First-principles data

We ran LDA on tetragonal KNa3Ga6 in I4mm, no. 107 and found that its volume is 23 Å³ per atom.
We ran EAM (force field) on B2 nickel monoaluminide in Pm-3m, no. 221 (+2% uniaxial strain along [110]) and found that its volume is 11 Å³ per atom. Experimentally, unstrained NiAl (Pm-3m) has a volume of 11.96 Å³/atom (diffraction).
We ran WC on AgCu7O4 in P2/m and found that its volume is 13 Å³ per atom.
We ran MACE-MPA-0 (machine-learned potential) on tetragonal GeSb2S4 in I-4m2, no. 119 and found that its volume is 23 Å³ per atom.
We ran MACE-MPA-0 (machine-learned potential) on hexagonal magnesium diboride and found that its volume is 9 Å³ per atom. Experimentally, it has a volume of 9.68 Å³/atom (diffraction).
When trigonal CdCu3O4 in P3m1, no. 156 is calculated with PET-OMat-S (machine-learned potential), the volume is 13 Å³ per atom.
When trigonal TaSiC2 in P3m1, no. 156 (P3m1 order with 38% unlike pairs) is calculated with PBE, the volume is 12 Å³ per atom.
We ran r2SCAN on tetragonal Pb2HfTiO6 in P4/mmm, no. 123 and found that its volume is 13 Å³ per atom.
We ran PBEsol on tetragonal BaSrV2O6 in P4/mmm, no. 123 and found that its volume is 12 Å³ per atom.
When PtSi in P213 is calculated with SevenNet-0 (machine-learned potential), the volume is 15 Å³ per atom. Experiment gives PtSi (Pnma) a volume of 14.79 Å³/atom (diffraction).
We ran MACE-MPA-0 (machine-learned potential) on orthorhombic La2YAl3O9 in Cmmm, no. 65 (+3% biaxial strain in the (001) plane) and found that its volume is 11 Å³ per atom.
We ran SevenNet-l3i5 (machine-learned potential) on monoclinic K4CuAgP2 in C2/m, no. 12 and found that its volume is 28 Å³ per atom.
When tetragonal W2Al in P4_2/mnm, no. 136 is calculated with PBE, the volume is 15 Å³ per atom.
When hexagonal TaWMo2C4 in P-6m2, no. 187 (+1.5% uniaxial strain along [1-100]) is calculated with PBEsol, the volume is 12 Å³ per atom.
When monoclinic WMo3O12 in Pm, no. 6 (-1% uniaxial strain along [100]) is calculated with rVV10, the volume is 13 Å³ per atom.
We ran PBE+U on monoclinic NaNi5O6 in C2/m, no. 12 and found that its volume is 10 Å³ per atom.
When ε-iron monosilicide is calculated with PBE, the volume is 11 Å³ per atom.
When Cd4SeTe3 in Pmm2 (-3% biaxial strain in the (100) plane) is calculated with r2SCAN, the volume is 33 Å³ per atom.
When gallium antimonide is calculated with PBEsol, the volume is 29 Å³ per atom.
We ran PBEsol on tetragonal Ge2ZrTiO6 in P4/mmm, no. 123 (at 4 GPa) and found that its volume is 12 Å³ per atom.
When orthorhombic Si8CGe7 in Amm2, no. 38 (-1% uniaxial strain along [100]) is calculated with PBEsol, the volume is 20 Å³ per atom.
When rhombohedral PbSi4C5 in R3m, no. 160 (-1.2% biaxial strain in the (0001) plane) is calculated with PET-OMat-S (machine-learned potential), the volume is 12 Å³ per atom.
When Ir3RhAl4 in Im-3m is calculated with PBE, the volume is 14 Å³ per atom.
When rhombohedral NiCu3 in R-3m, no. 166 (-1% biaxial strain in the (0001) plane) is calculated with LDA, the volume is 10 Å³ per atom.